Calculated properties

According to PBEsol, kesterite Cu2CdGeSe4 has a volume of 22.7 Å³ per atom.

At the r²SCAN level, orthorhombic PtNiCu2 in Pmm2, #25 shows a volume of 12.3 Å³ per atom.

At the r²SCAN+D3(BJ)-ATM level, Li2CaBr4 in C2/m shows a volume of 27.8 Å³ per atom.

At the optB88-vdW level, monoclinic Mg3HgO4 in C2/m, #12 shows a volume of 10.9 Å³ per atom.

At the HSE06 level, tetragonal GeS2 in P4_2/mnm, #136 shows a volume of 20.2 Å³ per atom. As measured, GeS2 (I-42d) has a volume of 22.88 Å³/atom (diffraction).

At the PBEsol level, orthorhombic HfGa2 in Cmcm, #63 shows a volume of 17.4 Å³ per atom. In experiments on HfGa2 (I41/amd), the volume is 17.36 Å³/atom (diffraction).

At the r²SCAN+D3(BJ)-ATM+SOC level, tetragonal CsK2PO4 in I-42m, #121 (pressurized to 5 GPa) shows a volume of 16.8 Å³ per atom.

At the LAK level, hexagonal LaPdSi in P-6m2, #187 (-2.4% uniaxial deformation along [1-100]) shows a volume of 23.3 Å³ per atom.

According to r²SCAN0, rhombohedral Cd5SeTe4 in R3m, #160 (-3% (0001) biaxial strain) has a volume of 32.3 Å³ per atom.

According to PET-OMat-S (machine-learned potential), orthorhombic Hf2TaNbGe2 in Immm, #71 has a volume of 18.4 Å³ per atom.

At the MACE-MPA-0 (machine-learned potential) level, tetragonal Al4NP2Sb in P-4m2, #115 (-0.8% (110) biaxial strain) shows a volume of 19.1 Å³ per atom.

According to vdW-DF2, rhombohedral TaNbCo3Ag in R3m, #160 has a volume of 15.1 Å³ per atom.

According to rigid-ion Morse (force field), cubic Ba2ZrGeO6 in Fm-3m, #225 has a volume of 13.2 Å³ per atom.

According to r²SCAN, tetragonal CaPbF4 in P4/mmm, #123 has a volume of 15.4 Å³ per atom.

According to PBEsol, orthorhombic Rb2FeIr3As4 in C222, #21 has a volume of 21.7 Å³ per atom.

According to optPBE-vdW, fluorite-type LuH2 in Fm-3m, #225 has a volume of 10.6 Å³ per atom. As measured, it has a volume of 10.62 Å³/atom (diffraction).

According to HSEsol, tetragonal MgNiO2 in I4_1/amd, #141 (remark: not the ground state) has a volume of 9.0 Å³ per atom.

According to r²SCAN, orthorhombic Hf2MoN3 in Immm, #71 has a volume of 11.2 Å³ per atom.

At the BEEF-vdW level, rhombohedral Si3C in R-3m, #166 shows a volume of 15.0 Å³ per atom.

At the r²SCAN+D3(BJ) level, rhombohedral AlTe in R-3m, #166 (input structure in space group R-3m) shows a volume of 31.3 Å³ per atom.

At the PBEsol level, orthorhombic Cs2PdSe2 in Immm, #71 shows a volume of 31.1 Å³ per atom.

At the r²SCAN+SOC level, hexagonal ZrNb5N6 in P-6m2, #187 shows a volume of 10.9 Å³ per atom.

According to r²SCAN, LaGa3Al in I4mm has a volume of 20.7 Å³ per atom.

According to PBEsol, tetragonal GaAl2P2Sb in I-4m2, #119 (pressurized to 1 GPa) has a volume of 22.7 Å³ per atom.